First-principles data

We ran HISS on the Ca-Hf-Ir compound CaHf$_{2}$Ir$_{2}$ in #139 (remark: without LO-TO splitting) and found that its highest optical phonon frequency at Γ is 210 cm^-1.

When sodium hydrosulfide (NaHS) in #87 ((001) biaxial strain, ε = -2.4%) is calculated with GGA-PBEsol (remark: without LO-TO splitting), the highest optical phonon frequency at Γ is 2236 cm^-1.

When MgBi$_{2}$Te$_{4}$ (magnesium bismuth telluride) in #166 (under +1.2% shear between [0001] and [1$\bar{1}$00]) is calculated with GFN1-xTB (tight binding) (remark: without LO-TO splitting), the highest optical phonon frequency at Γ is 249 cm^-1.

We ran PET-OMat-S (machine-learned potential) on Sc$_{2}$GaP (scandium gallium phosphide) in #63 (remark: without LO-TO splitting) and found that its highest optical phonon frequency at Γ is 355 cm^-1.

When AuInS$_{2}$ (gold indium sulfide) in #166 is calculated with MACE-MPA-0 (machine-learned potential) (remark: without LO-TO splitting), the highest optical phonon frequency at Γ is 384 cm^-1.

When ordered Sr$_{0.5}$Ba$_{0.5}$Br in #166 is calculated with HSE (remark: without LO-TO splitting), the highest optical phonon frequency at Γ is 119 cm^-1.

When the Ba-Bi compound Ba$_{3}$Bi$_{2}$ in #164 is calculated with GGA-PBEsol (remark: without LO-TO splitting), the highest optical phonon frequency at Γ is 96 cm^-1.

We ran LDA on VGeAs in I4mm (remark: without LO-TO splitting) and found that its highest optical phonon frequency at Γ is 256 cm^-1.

When Mo$_{2}$CoP (molybdenum cobalt phosphide) in #38 is calculated with GGA-PBEsol (remark: without LO-TO splitting), the highest optical phonon frequency at Γ is 471 cm^-1.

We ran optB86b-vdW on zinc oxide (ZnO) in #216 (-2.4% uniaxial deformation along [110], cell otherwise fixed) (remark: without LO-TO splitting) and found that its highest optical phonon frequency at Γ is 402 cm^-1. In experiments on unstrained ZnO (P63mc), the highest zone-centre phonon is 551.7 cm⁻¹ (single crystal, 10 K, inelastic neutron scattering).

We ran r2SCAN+D3(BJ)-ATM on RbB2NbO6 in R-3 (remark: without LO-TO splitting) and found that its highest optical phonon frequency at Γ is 1225 cm^-1.

When Mg$_{2}$AuGaSe$_{4}$ (magnesium gold gallium selenide) in #121 (under 4 GPa) is calculated with GGA-PBEsol (remark: without LO-TO splitting), the highest optical phonon frequency at Γ is 315 cm^-1.

When ilmenite-type magnesium metasilicate (under +2.25% shear between [11$\bar{2}$0] and [0001]) is calculated with HSE (remark: without LO-TO splitting), the highest optical phonon frequency at Γ is 814 cm^-1. Experiment gives unstrained MgSiO3 (R-3) a highest zone-centre phonon of 802 cm⁻¹ (powder, 293 K, Raman spectroscopy).

We ran HSE on ScBiS$_{3}$ (scandium bismuth sulfide) in #161 (remark: without LO-TO splitting) and found that its highest optical phonon frequency at Γ is 343 cm^-1.

We ran GGA-PBEsol on HfNb$_{2}$C$_{2}$ (hafnium niobium carbide) in #71 (remark: without LO-TO splitting) and found that its highest optical phonon frequency at Γ is 643 cm^-1.

We ran HSE on NiAs-type RhBi (remark: without LO-TO splitting) and found that its highest optical phonon frequency at Γ is 220 cm^-1.

We ran r²SCAN on Zr5Mo in C2/m (+1.2% biaxial strain in the (001) plane) (remark: without LO-TO splitting) and found that its highest optical phonon frequency at Γ is 192 cm^-1.

We ran r²SCAN on Mg2ZrN2 in P-3m1 (-2% uniaxial strain along [0001]) (remark: without LO-TO splitting) and found that its highest optical phonon frequency at Γ is 495 cm^-1.

We ran PET-OMAD-S (machine-learned potential) on Cd$_{2}$Zn$_{4}$SeTe$_{5}$ in #156 (remark: without LO-TO splitting) and found that its highest optical phonon frequency at Γ is 216 cm^-1.

We ran GGA-PBEsol on Mg2Si in Fm-3m (-2% biaxial strain in the (111) plane) (remark: without LO-TO splitting) and found that its highest optical phonon frequency at Γ is 308 cm^-1. In experiments on unstrained Mg2Si (Fm-3m), the highest zone-centre phonon is 267 cm⁻¹ (at 300 K).

When AgCuCl$_{6}$ (silver copper chloride) in #148 is calculated with GGA-PBEsol (remark: without LO-TO splitting), the highest optical phonon frequency at Γ is 294 cm^-1.

We ran GGA-PBEsol on the Ba-Ca-Mg compound BaCaMg in #74 (remark: without LO-TO splitting) and found that its highest optical phonon frequency at Γ is 203 cm^-1.

When ordered LiBa$_{0.5}$Sr$_{0.5}$Sb in #164 is calculated with GGA-PBEsol (remark: without LO-TO splitting), the highest optical phonon frequency at Γ is 351 cm^-1.

We ran PET-MAD-S 1.6 (machine-learned potential) on ordered FrCl$_{0.25}$Br$_{0.75}$ in #221 (remark: without LO-TO splitting) and found that its highest optical phonon frequency at Γ is 55 cm^-1.

When Sn$_{2}$PbSi (tin lead silicide) in #187 (constrained to the Sn$_{2}$GeSi lattice) is calculated with GGA-PBEsol (remark: without LO-TO splitting), the highest optical phonon frequency at Γ is 465 cm^-1.

We ran HSE03 on B2 RhAl in Pm-3m (-1% biaxial strain in the (110) plane) (remark: without LO-TO splitting) and found that its highest optical phonon frequency at Γ is 304 cm^-1.

When C$_{3}$H$_{12}$GaN in #160 is calculated with PET-MAD-S 1.6+D3(BJ) (machine-learned potential) (remark: without LO-TO splitting), the highest optical phonon frequency at Γ is 3109 cm^-1.

We ran GGA-PBEsol on Zr6Ta3Ir2Rh in Cmmm (+0.75% biaxial strain in the (100) plane) (remark: without LO-TO splitting) and found that its highest optical phonon frequency at Γ is 213 cm^-1.

We ran PBEsol+D3(BJ) on CsLi2P in R-3m (remark: without LO-TO splitting) and found that its highest optical phonon frequency at Γ is 494 cm^-1.

When the Ta-Cu compound TaCu$_{2}$ in #71 is calculated with PET-OMAD-S (machine-learned potential) (remark: without LO-TO splitting), the highest optical phonon frequency at Γ is 208 cm^-1.

When In5BAs2Sb4 in P3m1 is calculated with r²SCAN (remark: without LO-TO splitting), the highest optical phonon frequency at Γ is 588 cm^-1.

When lutetium(III) selenide (Lu$_{2}$Se$_{3}$) in #12 is calculated with PET-OMAD-S (machine-learned potential) (remark: without LO-TO splitting), the highest optical phonon frequency at Γ is 184 cm^-1.